Simulation summary

As measured, undoped Al2SiO5 (Pnma) has a band gap of 9.1 eV (single crystal, XPS valence edge plus core-level electron energy loss onset). hybrid DFT (HSE06) gives Ni replacing Al (6-fold site) in sillimanite (Al2SiO5) (space group Pnma, no. 62) (1 in 8) (remark: doubtful) a calculated largest energy gap near the Fermi level of 2.767 eV.
DFT (LDA) gives Ta2MoWIr6Co6 (space group Imm2, no. 44) (remark: doubtful: the result may owe much to the strain of another method's geometry) a DOS within ~0.4 eV of E_F of 0.764 states/eV per atom.
hybrid DFT (HSE06) gives a neutral O interstitial in Ca3MnNiO6 (space group R-3c, no. 167) (44-atom cell) (remark: not the ground state) a calculated largest energy gap near the Fermi level of 3.786 eV, a calculated E_LUMO − E_HOMO of 3.786 eV, a net magnetic moment of the simulation cell (spin only) of 20 μB and a maximum spin magnetic moment on a single atom of 2.701 μB.
LAK gives the (100) surface of InAl2P2Sb (space group I-4m2, no. 119) (8.2 Å film) (remark: doubtful: it includes the strain energy of another functional's geometry) an E_surf of 0.74 J/m^2.
r2SCAN+D3(BJ)-ATM gives HfTi2VO8 (space group Cm) a maximum spin magnetic moment on a single atom of 0.799 μB.
hybrid DFT (HSE06) predicts that the (101) surface of VW (space group P4/nmm, no. 129) (8.2 Å film) has a DOS within ~0.2 eV of E_F of 0.465 states/eV per atom.
hybrid DFT (HSE06) gives the (10-10) surface of Ba2LaAg6 (space group P6/mmm, no. 191) (14.4 Å film) a DOS within ~0.2 eV of E_F of 0.523 states/eV per atom.
DFT (r2SCAN) predicts that Nb replacing Zr (18-fold site) in Zr2Co12P7 (space group P-6, no. 174) (1 in 4) has a length of lattice vector a of 8.826 Å, a unit cell dimension c of 3.536 Å, a ⟨d_NN⟩ (dopant site, 18-fold coordination) of 2.896 Å and a relative variation of the volume per atom of -0.534 %.
DD-r2SCANH gives Zr replacing Al (site 1 of 2) in strontium dialuminate (space group C2/c, no. 15) (1 in 8) (remark: doubtful: differences from other cells or methods may come from unequal k-meshes, smearings or other settings) a maximum spin magnetic moment on a single atom of 0.305 μB.
revTPSS predicts that Hf6PtBi (space group Pm-3, no. 200) has a DOS within ~0.4 eV of E_F of 0.875 states/eV per atom.
rev-vdW-DF2 predicts that Mg replacing Ti in D022 titanium trialuminide (20% Mg) has a DOS within ~0.4 eV of E_F of 0.403 states/eV per atom.
hybrid DFT (HSE06) gives the (010) surface of gallium niobate (space group Pnc2, no. 30) (9.3 Å film) a calculated E_g of 4.86 eV.